Calculated properties

r2SCAN predicts that Sc4Sr3O8 [R-3m, #166] has a density of 4.57 g/cm³, an energy above competing phases of 183 meV/atom, a cohesive energy of 6.17 eV/atom and a states at Fermi level of 0.24 per eV per atom.
r2SCAN predicts that SnMgNd2O6 [P21/c, #14] has a density of 6.92 g/cm³ and an energy above competing phases of -5 meV/atom.
r2SCAN gives YCu4Si3 [P4/mmm] a shear modulus of 65 GPa and a Young's modulus of 166 GPa.
r2SCAN+U gives VSnGaO5 [P-1, #2] a magnetic moment of 0.0 μB per atom.
a learned potential, on a structure that the potential relaxed and DFT didn't gives SeO2 [Pna21] a volume by a learned potential, on a structure that it relaxed and DFT didn't of 14.42 Å³ per atom, a formation energy by a learned potential, on a structure that it relaxed and DFT didn't of -0.771 eV per atom and an energy above rivals by a learned potential, on a structure that it relaxed and DFT didn't of 26 meV per atom. Experimentally, SeO2 (P42/mbc) has a volume of 14.65 Å³/atom (173 K, diffraction) and a formation enthalpy of -230 kJ/mol, or -0.795 eV/atom (298 K).
r2SCAN predicts that V2Mg4O9 [P-3c1, #165] has a shear modulus of 71 GPa and a Young's modulus of 188 GPa.
optB86b-vdW predicts that WBi2Ag2O7 [Cc, #9] has a calculated band gap of 1.6 eV.
r2SCAN predicts that LaAsO [Cmcm, #63] has a density of 6.28 g/cm³, an energy above competing phases of 1 meV/atom, a cohesive energy of 5.75 eV/atom and a states at Fermi level of 0.14 per eV per atom.
strained cells' levels (r2SCAN, without spin-orbit coupling) predicts that GaAuZn2Te4 [I-42m, #121] (temperature: 600, bands: hse06, carriers: holes, doping: 19) has a holes' deformation potential of 2.2 eV.
r2SCAN predicts that ScB3 [P6/mmm, #191] has a formation energy of -0.4 eV per atom.
r2SCAN predicts that IrSn3F3 [R-3c, #167] has a density of 7.56 g/cm³, an energy above competing phases of -58 meV/atom and a cohesive energy of 4.46 eV/atom.
r2SCAN predicts that MoZnO4 [P-1, #2] has a magnetic moment of 0.0 μB per atom.